AgZnInSe3 (space group No. 20) / r2SCAN / ρ: 5.56 g/cm3 / energy above the convex hull of competing phases: 16 meV per atom / cohesion energy: 3.01 eV/atom
Ni7GeAs2 (space group No. 62) / r2SCAN / total magnetic moment per atom: 0.0 μ_B/atom
InGaSnO5 (space group P2/m) / r2SCAN / volume: 13 Å^3/atom
YNiBC(111) (space group No. 129), ISPIN = 1 / r2SCAN / γ_surf: 1.6 J/m²
MgHgSi2P4 (space group No. 82), P_i / the study of a defect (r2SCAN, against HSE06's band edges) / defect formation energy (DFE) with EF at the center of the band gap, under defect-favoring growth conditions: 2.58 eV / formation energy of the interstitial with the Fermi level at midgap, referenced to the pure element: 2.50 eV
Cu16Zn8Sn7WS32 (space group No. 8) / r2SCANh / ρ: 4.70 g/cm3 / energy above the convex hull of competing phases: 37 meV per atom
Li4Ge2Si3O12 (space group No. 167) / r2SCAN / volume: 10 Å^3/atom
Ce2Ga3Sn3 (space group No. 47) / r2SCAN / compression modulus: 60 GPa
BaPd2P4 (space group No. 139) / r2SCAN / shear modulus μ: 37 GPa / Young's modulus E: 99 GPa
AgHg2InSe4 (space group No. 82) / r2SCAN+rVV10 / shear modulus μ: 12 GPa / Young's modulus E: 35 GPa
YMn6Ge6 (space group No. 191) / r2SCAN / average formation energy E_f for a vacancy set: 1.78 eV
AlB2-type TaB2 (space group P6/mmm) / PBEsol / compression modulus: 320 GPa; vs experiment: bulk modulus 336.3 GPa (AlB2-type hexagonal, powder, equation of state from high-pressure X-ray diffraction)
Sr3Ga2O6 (space group I4/mmm) / derived from HSE06, and from the study of doping limits (r2SCAN+rVV10, against HSE06's band edges) / energy difference between the n-type and p-type doping limits: 2.20 eV
In31MoO32 (space group No. 107) / r2SCAN (remark: the magnetic order is undecided) / total magnetic moment per atom: 0.0 μ_B/atom
CaV3O8 (space group No. 12), element: O, u: V 0 / r2SCAN+U with 0 eV on V / energy to create one oxygen vacancy on a crystal facet: 2.56 eV
VB (space group No. 62) / r2SCAN / total magnetic moment per atom: 0.0 μ_B/atom